{"compound": "Sc3Hf2AlRh6", "space_group": "Immm, No. 71", "method": "MACE-MPA-0 (machine-learned potential)", "remark": "without LO-TO splitting", "highest phonon wavenumber at q = 0 (without LO–TO splitting) [cm⁻¹]": 261}
{"compound": "Ga4AlAs2Sb3", "space_group": "Imm2, No. 44", "method": "GGA-PBEsol", "remark": "without LO-TO splitting", "highest phonon wavenumber at q = 0 (without LO–TO splitting) [cm⁻¹]": 337}
{"compound": "O1-NiO2", "space_group": "P-3m1, No. 164", "system": "+1.2% [1-100]/[0001] shear strain", "method": "DFT-LDA", "remark": "doubtful: it relaxed to a cell whose proportions differ from the given one's by over 8%; without LO-TO splitting", "highest phonon wavenumber at q = 0 (without LO–TO splitting) [cm⁻¹]": 660}
{"compound": "Ba3B2Hf3O12", "space_group": "P-62m, No. 189", "method": "r²SCAN", "remark": "without LO-TO splitting", "highest phonon wavenumber at q = 0 (without LO–TO splitting) [cm⁻¹]": 1338}
{"compound": "LiYCu4", "space_group": "F-43m, No. 216", "method": "DFT-LDA", "remark": "without LO-TO splitting", "highest phonon wavenumber at q = 0 (without LO–TO splitting) [cm⁻¹]": 357}
{"compound": "WAl2Cu", "space_group": "P4/mmm, No. 123", "method": "PET-OMat-S (machine-learned potential)", "remark": "without LO-TO splitting", "highest phonon wavenumber at q = 0 (without LO–TO splitting) [cm⁻¹]": 296}
{"compound": "TlNbOBr4", "space_group": "C2, No. 5", "system": "pressurized to 1 GPa", "method": "rVV10", "remark": "without LO-TO splitting", "highest phonon wavenumber at q = 0 (without LO–TO splitting) [cm⁻¹]": 630}
{"compound": "Rh2CuSi2", "space_group": "P4/mbm, No. 127", "method": "SevenNet-0 (machine-learned potential)", "remark": "without LO-TO splitting", "highest phonon wavenumber at q = 0 (without LO–TO splitting) [cm⁻¹]": 394}
{"compound": "Ti4PtLi", "space_group": "P4/mmm, No. 123", "method": "PET-OMat-S (machine-learned potential)", "remark": "without LO-TO splitting", "highest phonon wavenumber at q = 0 (without LO–TO splitting) [cm⁻¹]": 377}
{"compound": "CoPtCu", "space_group": "P4/nmm, No. 129", "method": "EAM (force field)", "remark": "without LO-TO splitting", "highest phonon wavenumber at q = 0 (without LO–TO splitting) [cm⁻¹]": 281}
{"compound": "Ti2N2S", "space_group": "I4/mmm, No. 139", "system": "fixed Hf2N2S cell", "method": "HSE", "remark": "without LO-TO splitting", "highest phonon wavenumber at q = 0 (without LO–TO splitting) [cm⁻¹]": 505}
{"compound": "BaS2", "space_group": "Immm", "system": "+3.6% biaxial strain in the (010) plane, other dimensions held", "experiment": "BaS2 (C2/c): highest zone-centre phonon 474 cm⁻¹ (nanostructure, Raman)", "method": "HSE", "remark": "without LO-TO splitting", "highest phonon wavenumber at q = 0 (without LO–TO splitting) [cm⁻¹]": 499}